DFT results

compound, symmetry, system, method, remark, result, experimental value
GeS, -, sheet, DFT-PBE, without LO-TO splitting, highest Γ-point phonon frequency 335 cm⁻¹, -
Ti2Ni, Fd-3m, -, DFT-PBEsol, doubtful: the cell may not be fully relaxed, cell volume per atom 14 Å3/atom, volume = 14.94 Å³/atom (diffraction)
CuMnCl4, Cmmm, -, revPBE, -, calculated E_g 0.0 eV, -
NaMgSb, "P4/nmm, #129", -, MACE-MPA-0 (machine-learned potential), -, cell volume per atom 28 Å3/atom, volume = 27.57 Å³/atom (diffraction)
WC-type niobium nitride, -, -, DFT-r2SCAN, -, calculated E_g 0.0 eV, "NbN (δ, cubic, Fm-3m): band gap = 0 eV (a metal, no gap)"
Si₂CGe, "Cm, #8", (010) in-plane biaxial strain of +2%, CHGNet 0.3.0 (machine-learned potential), doubtful: it relaxed to a cell whose proportions differ from the given one's by over 8%, strain-induced change in total energy 8.182 meV atom⁻¹; average in-plane stress (tensile positive) 4.225 GPa, -
HfZrSi₂O₈, "I4̄m2, #119", (001) in-plane biaxial strain of +3%, MACE-MPA-0 (machine-learned potential), -, strain-induced change in total energy 19.03 meV atom⁻¹; average in-plane stress (tensile positive) 8.377 GPa, -
Sc₃BSn, "Pm3̄m, #221", -, MS2, -, cell volume per atom 20 Å3/atom, volume = 19.10 Å³/atom (diffraction)
TaMo₅N₆, "C2/m, #12", (001) in-plane biaxial strain of +3%, DFT (LDA), -, lattice constant a 15.12 Å; unit cell dimension b 2.915 Å; lattice constant c 5.545 Å; crystallographic density D_x 10.12 g/cm^3; mean nearest-neighbour distance 2.164 Å; shortest N–neighbor distance in the first coordination shell 2.153 Å, -
CrReO₆, "P4mm, #99", using the CrMoO₆ cell parameters, DFT-PBEsol, -, magnetic moment 0.0 μ_B/atom, -
B2 RuGa, "Pm3̄m, #221", -, DFT (LDA), -, elastic tensor component C44 127.5 GPa; Poisson's ratio ν_H in the Hill approximation 0.310; aggregate compressional wave velocity V_P 5.985 km/s; S-wave velocity of the polycrystalline material 3.139 km/s; θ_D^el 443.6 K, -
Mo, Im-3m, -, PBE+D3(BJ)-ATM+SOC, -, bulk elastic modulus 275 GPa, "bulk modulus = 273 GPa (bcc, 298 K)"